DFT results

rutile zinc difluoride / BEEF-vdW / enthalpy of formation -2.41 eV/atom [measured: formation enthalpy -764.4 kJ/mol, or -2.641 eV/atom (298 K, fluorine bomb calorimetry)]
cubic tin monotelluride / LAK (remark: negative for an imaginary frequency, so the structure is unstable in this method; without LO-TO splitting) / maximum zone-center phonon frequency (no LO-TO splitting) -104 cm^-1 [measured: zone-centre TO phonon 25.8 cm⁻¹ (rock salt, 4 K)]
orthorhombic aluminum tungstate / rev-vdW-DF2 / V/N 15.6 A^3/atom
lanthanum oxysulfate (La$_{2}$O$_{2}$(SO$_{4}$)) (No. 15) / PBE0 / unit-cell parameter a 14.398 Å / unit-cell edge length b 4.287 Å / cell parameter along the c axis 8.389 Å / unit cell parameter beta 107.09 degrees [measured: a = 14.362, b = 4.288, c = 8.391 Å (single crystal, single-crystal diffraction, on the paper's own axes)]
VMoO5 (P4/n) / PBEsol / unit-cell parameter a 6.599 Å / cell parameter along the c axis 4.419 Å [measured: a = 6.608, c = 4.265 Å (diffraction)]
B1 sodium bromide / rVV10 / compression modulus 24 GPa [measured: bulk modulus 19.4 GPa (single crystal, 298 K, from single-crystal elastic constants)]
tungsten tetraboride (WB$_{4}$) (No. 194) / rVV10 / enthalpy of formation -0.19 eV/atom
chalcopyrite copper gallium disulfide / PBE0 / unit-cell parameter a 5.358 Å / cell parameter along the c axis 10.529 Å [measured: a = 5.351, c = 10.484 Å (chalcopyrite, single crystal, X-ray diffraction)]
calcium gallate (CaGa$_{2}$O$_{4}$) (No. 33) / PBE / enthalpy of formation -2.21 eV/atom
IrSe2 (Pnma) / r2SCAN0 / calculated direct band gap 1.94 eV
Ir$_{2}$Ce (No. 227) / r2SCAN+D4 / enthalpy of formation -0.82 eV/atom
stibnite Sb2S3 (Pnma) / revPBE (remark: it relaxed far from the starting structure; without LO-TO splitting) / maximum zone-center phonon frequency (no LO-TO splitting) 343 cm^-1
spinel ZnFe2O4 (Fd-3m) / PBE+D3 / spin contribution to the Fe magnetic moment 3.60 μ_B / spin contribution to the O magnetic moment 0.08 μ_B [measured: ordered moment 4 μB (for Fe, 4.2 K)]
B1 lithium hydride / r2SCAN, Reuss's bound at 300 K / compression modulus 29 GPa [measured: bulk modulus 33.6 GPa (polycrystal, 298 K, isothermal, 7Li isotope, Murnaghan fit, static compression)]
Cs2Hg3S4 (Ibam) / vdW-DF3-opt2 / unit-cell parameter a 6.269 Å / unit-cell edge length b 11.723 Å / cell parameter along the c axis 14.292 Å [measured: a = 6.278, b = 11.601, c = 14.431 Å (293 K, diffraction, on the paper's own axes)]
rock-salt SrS (Fm-3m), on the r2SCAN+rVV10 structure / HISS / calculated energy gap 3.88 eV [measured: band gap 4.3 eV (rock salt, indirect)]
bismuth oxyselenide (Bi$_{2}$O$_{2}$Se) (No. 139), at the r²SCAN equilibrium geometry / LC-ωPBE / calculated direct band gap 6.49 eV
Ag$_{2}$KSbS$_{4}$ (No. 121) / revPBE+D3 / V/N 23.9 A^3/atom [measured: volume 25.01 Å³/atom (diffraction)]
TlSe-type thallium indium ditelluride / HSE06 / enthalpy of formation -0.47 eV/atom
P-phase sodium niobium oxide (No. 57) / vdW-DF-cx / unit-cell parameter a 5.516 Å / unit-cell edge length b 5.576 Å / cell parameter along the c axis 15.527 Å [measured: a = 5.501, b = 5.562, c = 15.537 Å (diffraction, on the paper's own axes)]
hauerite (manganese disulfide) (No. 205) / SCAN / spin contribution to the Mn magnetic moment 4.27 μ_B [measured: ordered moment 5 μB (for Mn, 4.2 K)]
MgEu$_{9}$B$_{20}$O$_{41}$S$_{2}$ (No. 176) / BLYP / enthalpy of formation -2.72 eV/atom
ZnNd$_{2}$BaO$_{5}$ (No. 140) / BLYP / static dielectric constant ε$_{0}$ 37.5 [measured: static permittivity 22.6 (ceramic, at 8.9 GHz)]
AlTi4N3 (P63/mmc) / rVV10 / elastic modulus C$_{33}$ 362 GPa / elastic modulus C$_{44}$ 156 GPa / elastic modulus C$_{66}$ 147 GPa
FeB-type titanium monosilicide / r2SCAN0 / unit-cell parameter a 6.438 Å / unit-cell edge length b 3.614 Å / cell parameter along the c axis 4.957 Å [measured: a = 6.55, b = 3.64, c = 4.99 Å (published cell of synthetic TiSi, on the paper's own axes)]
Sb5O7I (P21/c) / PBE+D3 / V/N 18.8 A^3/atom [measured: volume 19.20 Å³/atom (diffraction)]
Heusler Ru2HfSn (Fm-3m) / HSE06 / V/N 16.3 A^3/atom
zinc-blende boron phosphide / r2SCAN-L / V/N 11.7 A^3/atom [measured: volume 11.68 Å³/atom (diffraction)]
AlB2-type manganese diboride / PBE0 / enthalpy of formation -0.21 eV/atom [measured: formation enthalpy -94.1 kJ/mol (hexagonal, 298.15 K)]
ZrSiO4 (I41/amd) / LDA / unit-cell parameter a 6.561 Å / cell parameter along the c axis 5.936 Å [measured: a = 6.604 Å (zircon, tetragonal, single crystal, single-crystal XRD)]
L12 Cu3Au (Pm-3m) / r2SCAN+D4 / longitudinal acoustic velocity (v$_{L}$) 4.39 km s⁻¹ / shear sound velocity 2.09 km s⁻¹ / Debye temperature θ$_{D}$ 295 K [measured: Debye temperature 285 K (calorimetric, low-temperature limit)]
lead germanate (Pb$_{5}$Ge$_{3}$O$_{11}$) (No. 143) / optB86b-vdW / calculated direct band gap 2.43 eV [measured: band gap 3.2 eV (single crystal, approximate)]